{"compound": "α-cristobalite-like CO2", "space_group": "P41212", "method": "GLLB-SC", "calculated bandgap energy [eV]": 10.38}
{"compound": "Ag5Cl3Br2", "space_group": "Immm, orthorhombic", "method": "WC", "calculated bandgap energy [eV]": 0.57}
{"compound": "DyBi2O4Br", "space_group": "P4/mmm", "method": "SevenNet-l3i5 (machine-learned potential)", "enthalpy of formation [eV atom⁻¹]": -2.02}
{"compound": "Ce2BiO2", "space_group": "I4/mmm", "method": "SevenNet-0 (machine-learned potential)", "enthalpy of formation [eV atom⁻¹]": -2.63}
{"compound": "Hf3CoRu2B3", "space_group": "Amm2", "system": "+1% biaxial strain in the (100) plane", "method": "DFT-PBEsol", "a-axis lattice constant [Å]": 3.168, "lattice constant b [Å]": 11.18, "c lattice constant [Å]": 6.330, "ρ [g/cm³]": 12.29, "average nearest-neighbor distance ⟨d_NN⟩ [Å]": 2.348, "min. Hf–1NN distance [Å]": 2.488}
{"compound": "V2NiS5", "system": "atomically thin sheet, on the lattice of Ta2NiS5", "method": "DFT-PBE", "electron affinity (EA) [eV]": 5.66}
{"compound": "Bi2STe2", "system": "sheet", "method": "DFT-PBE", "average nearest-neighbor distance ⟨d_NN⟩ [Å]": 2.994, "vertical height h between the lowest and highest atoms [Å]": 7.301, "a-axis lattice constant [Å]": 4.307, "average distance from the Bi site to its first coordination shell [Å]": 3.039}
{"compound": "cubic lithium bismuthide", "method": "MS2", "hole effective mass (harmonic mean over directions) [m_e]": 0.214}
{"compound": "MgZnO2", "space_group": "P3m1, trigonal", "system": "P3m1 order with 17% unlike pairs", "method": "DFT-PBEsol", "calculated bandgap energy [eV]": 1.32, "experiment": "Mg0.5Zn0.5O (alloy): band gap 4.5 eV (film)"}
{"compound": "Pb2RuTiO6", "space_group": "I4/m, tetragonal", "method": "SevenNet-0 (machine-learned potential)", "remark": "without LO-TO splitting", "highest-frequency Γ mode without LO–TO splitting [cm^-1]": 698}
{"compound": "Sn4GeSi3", "space_group": "Pmm2, orthorhombic", "method": "DFT-PBEsol", "atomic volume [Å^3/atom]": 27.2}
{"compound": "cubic PbZrO3", "space_group": "Pm-3m", "method": "MACE-MPA-0 (machine-learned potential)", "atomic volume [Å^3/atom]": 14.9, "experiment": "PbZrO3 (Pbam): volume 14.27 Å³/atom (100 K, diffraction)"}